First-principles data

| formula | space group | system | theory | remark | result | experimental value |
|---|---|---|---|---|---|---|
| Na3Ba3PBi2 | P-62m | - | DFT (PBEsol) | - | directionally averaged hole effective mass (harmonic mean) 0.185 m_0; polycrystalline shear modulus in the Voigt-Reuss-Hill approximation 18.42 GPa; VRH Young's modulus 45.47 GPa; elastic stiffness c11 48.41 GPa; elastic stiffness c12 16.79 GPa | - |
| TiPd(110) surface | P4/mmm | 3.9 Å thick layer | DFT (r2SCAN) | - | vacuum work function 3.93 eV | - |
| RbInS2 | R-3m | - | DFT (PBEsol) | doubtful | directionally averaged hole effective mass (harmonic mean) 0.658 m_0 | - |
| CaTi2O4 | Cmcm | Mg dopant on a Ca site, 1/6 substitution | PBEsol+DMFT | - | maximum PM-phase persistent d-shell moment 0.256 μB; largest equal-time local magnetic moment of any d shell 1.346 μB | - |
| LaZnRhGe2 | I-4m2 | - | r2SCAN+SOC | - | electronic density of states near the Fermi level (within about 0.4 eV) 0.508 states/eV per atom | - |
| Ca4Ag3Ge | R-3m | Si dopant on a Ge site, 1/4 substitution | DFT (PBEsol) | - | ΔE_sub 0.48 eV | - |
| NbNi4(001) surface | Imma | 12.2 Å thick layer | hybrid DFT (HSE06) | - | electronic density of states near the Fermi level (within about 0.2 eV) 0.423 states/eV per atom | - |
| Na2Sc2TiSn3O12 | R3 | - | DFT (r2SCAN) | - | E_f -2.60 eV atom⁻¹ | - |
| Pb2SSe(100) surface | Pmn2_1 | 4.3 Å thick layer | PBE0@PBE | - | electron affinity 2.68 eV | - |
| Mg3WRh4(100) surface | I4/mmm | 6.5 Å thick layer | hybrid DFT (HSE06) | - | electronic density of states near the Fermi level (within about 0.2 eV) 0.357 states/eV per atom | - |
| Ba5Co5O14 | P-3m1 | S substituting for O (site 1 of 3), 1 in 14 | r2SCAN+rVV10 | - | ΔE_sub 1.79 eV | - |
| chalcopyrite magnesium silicon arsenide | - | Pd dopant on a Si site, 1/16 substitution | r2SCAN+rVV10 | - | M_tot per cell 2 μB; largest local spin magnetic moment μ_spin 0.418 μB | - |
| GaAl2N3(100) surface | C2/m | 18.5 Å thick layer | HSEsol | - | computed bandgap energy 3.11 eV | GaAl2N3 (alloy, P63mc): band gap 4.87 eV (film, optical transmittance and reflectance) |
| Ba5AgZn4(110) surface | P4/mmm | 8.5 Å thick layer | DFT (r2SCAN) | - | surface energy 0.48 J/m2 | - |
| ScFe2SiC | Cmcm | - | rev-vdW-DF2 | doubtful: it includes the strain energy of another functional's geometry | E_f -0.57 eV atom⁻¹ | - |
| U3O8 | Cmmm | (100) surface, 10.4 Å film | hybrid DFT (HSE06) | - | largest local spin magnetic moment μ_spin 0.840 μB | - |
| TaWSe4 | Pmma | - | r2SCAN+rVV10 | - | cell volume per atom 21.4 A^3/atom | - |
| Pb4Sn3S4Se3 | Cm | neutral Sn monovacancy (site 3 of 3), supercell size: 42 atoms | hybrid DFT (HSE06) | doubtful: the cells may differ in a second way, such as a distortion that only some of them made, so their differences needn't come from the stated change | computed maximum gap around the Fermi energy 0.692 eV; computed ε(lowest unoccupied) − ε(highest occupied) 0.692 eV | - |
| RbAuS2 | Cmcm | - | mBEEF | - | average electron effective mass 0.65 m_0 | - |
| Ba4Mg3Ag | P4/mmm | Pb substituting for Mg (14-fold site), 1 in 12 | DFT (LDA) | - | electronic density of states near the Fermi level (within about 0.4 eV) 0.848 states/eV per atom | - |
| ZrMo3S5Te3 | P3m1 | neutral native S interstitial, relative to the pure elements, supercell of 36 atoms | r2SCAN+D3(BJ) | doubtful: the cells may differ in a second way, such as a distortion that only some of them made, so their differences needn't come from the stated change | formation energy E_f -0.04 eV | - |
| TaCu2 | P6/mmm | - | r2SCAN+SOC | - | electronic density of states near the Fermi level (within about 0.2 eV) 0.324 states/eV per atom; mean Fermi speed 5.418 10⁵ m/s | - |
| PdTl2Br2Cl4 | I4/mmm | - | DFT (PBEsol) | - | E_f -0.73 eV atom⁻¹ | - |
| MgIrRhAl(110) surface | F-43m | 10.7 Å thick layer | HSE12s | - | vacuum work function 4.44 eV | - |